Simulation summary

compound & space group & functional & remark & result & experimental value \\
\hline
L10 IrMn & - & r2SCAN & - & largest atomic magnetic moment 3.42 μB; magnetization 0.00 T; absolute value of the spin polarization at E_F 0.00 %; energy gain of the FM state over the most stable alternative spin configuration -185 meV per magnetic atom & - \\
rhombohedral CrMnSiV₂ & R3m & r2SCAN & - & largest atomic magnetic moment 2.41 μB; magnetization 0.00 T; energy gain of the FM state over the most stable alternative spin configuration -104 meV per magnetic atom & - \\
cubic Cr₃Mg₁₃S₁₆ & Im3̄ & r2SCAN & - & largest atomic magnetic moment 3.52 μB; magnetization 0.25 T; energy gain of the FM state over the most stable alternative spin configuration 45 meV per magnetic atom & - \\
monoclinic AlCr₂Ge₃ & C2 & r2SCAN & - & largest atomic magnetic moment 2.49 μB; magnetization 0.00 T; absolute value of the spin polarization at E_F 0.00 % & - \\
Ta5Co24 & I-43m & r2SCAN & - & largest atomic magnetic moment 1.78 μB; magnetization 1.31 T; absolute value of the spin polarization at E_F 40 %; energy gain of the FM state over the most stable alternative spin configuration 118 meV per magnetic atom & - \\
CoPt3 & Cmmm & r2SCAN & - & largest atomic magnetic moment 2.27 μB; magnetization 0.62 T; absolute value of the spin polarization at E_F 1 %; energy gain of the FM state over the most stable alternative spin configuration 26 meV per magnetic atom & CoPt3 (Cu3Au type, Pm-3m): ordered moment = 1.64 μB (for Co, atomically ordered); CoPt3 (Pm-3m): saturation magnetisation = 0.377 T \\
K5Li2Sr2Te3 & P-3m1 & r²SCAN+rVV10 & the magnetic order is undecided & largest atomic magnetic moment 0.04 μB; magnetization 0.01 T; absolute value of the spin polarization at E_F 12 % & - \\
trigonal Li₂O₂Ti & P3m1 & r2SCAN & the magnetic order is undecided & largest atomic magnetic moment 0.38 μB; magnetization 0.00 T; absolute value of the spin polarization at E_F 0.00 %; energy gain of the FM state over the most stable alternative spin configuration 0.0 meV per magnetic atom & - \\
orthorhombic O₁₂Si₂W₃ & Pbcn & r²SCAN+U & - & largest atomic magnetic moment 0.40 μB; magnetization 0.00 T; energy gain of the FM state over the most stable alternative spin configuration -8 meV per magnetic atom & - \\
monoclinic Ge₃Mn₁₆SbTe₈ & Cm & r2SCAN & - & largest atomic magnetic moment 4.08 μB; magnetization 0.00 T; absolute value of the spin polarization at E_F 0.00 %; energy gain of the FM state over the most stable alternative spin configuration -288 meV per magnetic atom & - \\
monoclinic Cu₂V₂O₇ (copper pyrovanadate) & P2₁/c & r²SCAN+U & - & largest atomic magnetic moment 0.72 μB; magnetization 0.00 T; energy gain of the FM state over the most stable alternative spin configuration -7 meV per magnetic atom & Cu2V2O7 (Fdd2): ordered moment = 0.84 μB (for Cu, 5 K, neutron powder diffraction) \\
rhombohedral GaMoO₃ & R3m & r²SCAN+U & - & largest atomic magnetic moment 1.81 μB; magnetization 0.00 T; energy gain of the FM state over the most stable alternative spin configuration -38.5 meV per magnetic atom & - \\